DFT results

GW (G₀W₀@PBE) run on Si2N2O in Cmc21 finished: theoretical band-gap energy = 7.1 eV
HSE06@PBE run on PbSn2C3 in P3m1, -3% uniaxial strain along [0001], other dimensions held finished: theoretical band-gap energy = 0.8 eV
DFT-PBEsol run on γ-TaNO, uniaxially strained by -1% along [010] finished: theoretical band-gap energy = 2.2 eV [measured: unstrained TaNO (C2/m): band gap = 2.03 eV (powder, optical)]
DFT-PBE run on CsAu2Br3 in Cmcm, on the lattice of CsAu2I3 finished: theoretical band-gap energy = 1.5 eV